Calculated properties

Measurements on unstrained Mg2Si (antifluorite, Fm-3m) find a band gap of 0.77 eV (0 K, indirect). Calculations on β-magnesium silicide (+2% uniaxial strain parallel to [111]) with LDA (remark: doubtful: the gap is so narrow that the bands may be crossed or inverted) yield a calculated band gap of 0.07 eV.
Measurements on GaP (F-43m) find an electron mass of 0.25 m_e (n-type, cyclotron mass, B along [100], pulsed-field cyclotron resonance). With LDA, we obtain for cubic gallium phosphide (+1.2% (001) biaxial strain) an electron effective mass of 0.31 m_e.
In experiments on ZnSe (F-43m), the formation enthalpy is -164.54 kJ/mol (298 K). With PBEsol, we obtain for ZnSe (zinc selenide) (space group Fm3̄m) a formation energy of -0.41 eV/atom.
Measurements on KTaO3 (Pm-3m) at ambient pressure find a volume of 12.69 Å³/atom (298 K, diffraction). With PBEsol, we obtain for KTaO3 (space group Pm-3m) (at 6 GPa) a volume of 12.4 Å³/atom.
With SCAN, we obtain for C2 Hf1 Si1 (space group R3m) ((0001) biaxial strain, ε∥ = +2.4%, ε⊥ = 0) (remark: doubtful) an electron effective mass of 0.69 m_e.
Calculations on Pd2CuSb (space group P3m1) with optB88-vdW yield a density of states within about 0.2 eV of the Fermi level of 0.443 states/eV per atom and a mean Fermi velocity of 5.095 10⁵ m/s.
When unstrained ZnS (P63mc) is measured, the hole mass is 1.4 m_e (along c, top). Calculations on wurtzite zinc sulfide (space group P6₃mc) (+3% (0001) biaxial strain) with PBEsol+D3(BJ) yield a hole mass (harmonic mean over directions) of 0.377 m_e, an energy relative to the unstrained cell of 16.17 meV/atom and a mean in-plane stress, positive in tension of 4.495 GPa.
With AM05, we obtain for rock salt indium monotelluride a density of states within about 0.2 eV of the Fermi level of 0.466 states/eV per atom and a mean Fermi velocity of 9.898 10⁵ m/s.
In the lab, MgB2 (P6/mmm) shows a plasma energy of 6.3 eV (roughly, along c, from the spectral weight below 1.7 eV, at room temperature, by ellipsometry and reflectivity, on a single crystal). With PBE, we obtain for hexagonal magnesium diboride (-1.5% axial strain along [112̄0] at fixed cross-section) a density of states within about 0.2 eV of the Fermi level of 0.230 states/eV per atom, a mean Fermi velocity of 8.474 10⁵ m/s, a Drude plasma energy (mean over directions) of 7.072 eV, a resistivity times mean free path, ρλ (mean over directions) of 9.005 10⁻¹⁶ Ω m², an energy relative to the unstrained cell of 2.914 meV/atom and a uniaxial stress, positive in tension of -6.532 GPa.
When CaTe (Fm-3m) at ambient pressure is measured, the volume is 31.93 Å³/atom (diffraction). Calculations on rock-salt CaTe (space group Fm-3m) (at 1 GPa) with SevenNet-0+D3(BJ) (machine-learned potential) yield a volume of 30.7 Å³/atom.
Calculations on Heusler HfPd₂Al (under 16 GPa) with PBEsol (remark: without LO-TO splitting) yield a highest zone-center phonon of 284 cm-1.
Calculations on antifluorite potassium telluride (+2% axial strain along [001] at fixed cross-section) with PET-OMat-S+D3(BJ) (machine-learned potential) yield an energy relative to the unstrained cell of 1.384 meV/atom and a uniaxial stress, positive in tension of 0.495 GPa.
With PBEsol, we obtain for Mg3 Pb1 Se4 (space group P4̄3m) a bulk modulus of 43 GPa.
With revPBE, we obtain for As2 B3 Bi1 (space group P3m1) a calculated band gap of 0.30 eV.
With r²SCAN, we obtain for Co6 Mo1 Ti1 (space group P6̄m2) an elastic constant C33 of 521.2 GPa, an elastic constant C44 of 122.5 GPa, a Poisson's ratio (Hill average) of 0.276, a longitudinal speed of sound in a polycrystal of 6.979 km/s, a transverse speed of sound in a polycrystal of 3.879 km/s and an elastic Debye temperature of 576.0 K.
In the lab, Ir (Fm-3m) shows a product of resistivity and mean free path of 3.8 10⁻¹⁶ Ω m² (film, 295 K, by Fuchs' model, Fuchs-Sondheimer fit of resistivity against thickness). Calculations on fcc iridium (space group Fm3̄m) (shear strain of +6.75% between the [001] and [110] directions) with PBEsol yield a density of states within about 0.2 eV of the Fermi level of 0.925 states/eV per atom, a mean Fermi velocity of 7.732 10⁵ m/s, a Drude plasma energy (mean over directions) of 10.75 eV, a resistivity times mean free path, ρλ (mean over directions) of 3.648 10⁻¹⁶ Ω m², an energy relative to the unstrained cell of 58.56 meV/atom and a shear stress of 19.56 GPa.